Calculated properties

Compound & Symmetry & Case & Theory & Remark & Result & experiment \\
\hline
Ti2Mo2S5Te3 & P3m1 & +2.25% uniaxial strain along [1-100] & r2SCAN+D3(BJ)-ATM & - & DOS near E_F (about ±0.4 eV) 0.391 states/eV per atom; ΔE vs. the undeformed cell 3.086 meV/atom; stress along the uniaxial loading direction (positive for tension) 2.294 GPa & - \\
Cs5AgO2Te & P4/mmm, tetragonal & - & DFT-PBEsol & - & m_e* 0.49 m0 & - \\
ordered Zn0.5Hg0.5GeO3 & R3, rhombohedral & - & hybrid DFT (HSE06) & - & calculated energy band gap 2.5 eV & - \\
barium strontium vanadium oxide (BaSrV2O7) & C2, monoclinic & - & PET-MAD-S 1.6 (machine-learned potential) & - & cell volume per atom 17 Å^3/atom & - \\
Hf2As3S & P4mm, tetragonal & - & DFT-PBEsol & - & single-crystal elastic constant C33 250.0 GPa; single-crystal elastic constant C44 58.86 GPa; Drude plasma energy ħω_p averaged over directions 5.067 eV; basal-plane Drude plasma energy ħω_p 6.141 eV; free-carrier plasma energy in the c direction 1.262 eV; direction-averaged ρλ 19.59 10⁻¹⁶ Ω m² & - \\
magnesium platinum palladium silicide (MgPtPdSi) & Pmmm, orthorhombic & - & mBEEF & - & E_form -0.7 eV/atom & - \\
intermetallic V4CrMn & P4/mmm, tetragonal & - & optB86b-vdW & - & DOS near E_F (about ±0.2 eV) 0.853 states/eV per atom & - \\
intermetallic Ti2NbV2Fe & C2/m, monoclinic & -4.5% biaxial strain in the (100) plane, other dimensions held & optB86b-vdW & - & calculated energy band gap 0.0 eV & - \\
Co3NiF4Br4 & Cm & - & hybrid DFT (HSE06) & - & calculated energy band gap 3.5 eV & - \\
δ-tungsten mononitride & - & - & DFT-PBEsol & - & DOS near E_F (about ±0.2 eV) 0.495 states/eV per atom; average band velocity magnitude at E_F 7.328 10⁵ m/s; Hill shear modulus 180.9 GPa; Young's modulus (Voigt–Reuss–Hill average) 472.6 GPa; single-crystal elastic constant C11 687.2 GPa; single-crystal elastic constant C12 209.9 GPa & WN (phase not stated): Young's modulus 390 GPa (single crystal) \\
Zn3Al & C2/m & +2% biaxial strain in the (010) plane, other dimensions held & DFT (r2SCAN) & doubtful & ΔE vs. the undeformed cell 7.810 meV/atom & - \\
K2TeSOF4 & Cm, monoclinic & - & DFT-PBEsol & - & lowest q = 0 optical phonon frequency ν_opt (minus sign if imaginary) 44.98 cm^-1; average high-frequency dielectric constant 2.453; directionally averaged long-wavelength refractive index 1.566 & - \\
ordered Na1.5Li0.5BeS2 & Cm, monoclinic & - & DFT (r2SCAN) & - & ε(0) 12 & - \\
Pd2AuSbSn & P3m1, trigonal & - & SCAN & doubtful: it includes the strain energy of another functional's geometry & E_form -0.3 eV/atom & - \\
cubic rubidium calcium bromide & - & - & MS-PBEl & - & cell volume per atom 39 Å^3/atom & - \\
Ta2NbSn3Se6 & P-62m & - & N12 & doubtful & ΔH_mix relative to TaSnSe2 (P-6m2) and NbSnSe2 (P-6m2) -0.754 meV/atom & - \\
Li2RaSiSe4 & I-42m, tetragonal & - & DFT (r2SCAN) & - & ε(0) 9 & - \\
Zn2GeO4 (zinc germanate) & I-42m, tetragonal & - & DFT-PBEsol & - & E_form -1.6 eV/atom & - \\
sodium rhodium sulfide (NaRhS2) & R-3m, rhombohedral & - & RPA@r2SCAN & - & E_form -1.0 eV/atom & - \\
ordered In0.5Ga0.5As0.5P0.5 & P-4m2, tetragonal & +0.75% uniaxial strain along [001] & DFT (r2SCAN) & without LO-TO splitting & highest phonon wavenumber at q = 0 (without LO–TO splitting) 347 cm^-1 & - \\
tantalum vanadium palladium silicide (TaVPd2Si4) & P4/mmm, tetragonal & - & hybrid DFT (HSE06) & - & cell volume per atom 14 Å^3/atom & - \\
barium lead selenide (BaPbSe2) & R-3m, rhombohedral & - & PET-MAD-S 1.6 (machine-learned potential) & - & E_form -1.5 eV/atom & - \\
intermetallic Nb2Ru & I4/mcm, tetragonal & - & hybrid DFT (HSE06) & - & compression modulus 213 GPa & - \\
CdFe2SiP & I4mm, tetragonal & - & SevenNet-l3i5 (machine-learned potential) & - & cell volume per atom 14 Å^3/atom & - \\
ordered La3CuSi0.5Ge0.5Se7 & P3, trigonal & -1.2% uniaxial strain along [1-100] & hybrid DFT (HSE06) & - & cell volume per atom 26 Å^3/atom & - \\
magnesium lanthanum mercury phosphide (Mg2LaHgP3) & P6_3/mmc, hexagonal & +2.4% uniaxial strain along [11-20] & DFT (r2SCAN) & without LO-TO splitting & highest phonon wavenumber at q = 0 (without LO–TO splitting) 385 cm^-1 & - \\
lead cadmium tin selenide (Pb2CdSnSe4) & R3m, rhombohedral & -1.6% uniaxial strain along [0001] & MACE-MPA-0 (machine-learned potential) & - & ΔE vs. the undeformed cell 0.868 meV/atom; stress along the uniaxial loading direction (positive for tension) -0.612 GPa & - \\
TaO2H & R3m, rhombohedral & - & HSE06+D3 & - & cell volume per atom 10 Å^3/atom & - \\
intermetallic CaLaPdZn & Amm2, orthorhombic & - & DFT-PBEsol & - & compression modulus 52 GPa & - \\
2H-silver & - & +2% biaxial strain in the (11-20) plane & PET-OMat-S (machine-learned potential) & - & cell volume per atom 18 Å^3/atom & unstrained Ag (P63/mmc): volume 17.81 Å³/atom (diffraction) \\
InGa4N5 & I-4m2 & - & DFT (r2SCAN) & without LO-TO splitting & highest phonon wavenumber at q = 0 (without LO–TO splitting) 696 cm^-1 & - \\
lanthanum aluminum germanide (LaAl2Ge2) & P-3m1, trigonal & - & hybrid DFT (HSE06) & without LO-TO splitting & highest phonon wavenumber at q = 0 (without LO–TO splitting) 301 cm^-1 & - \\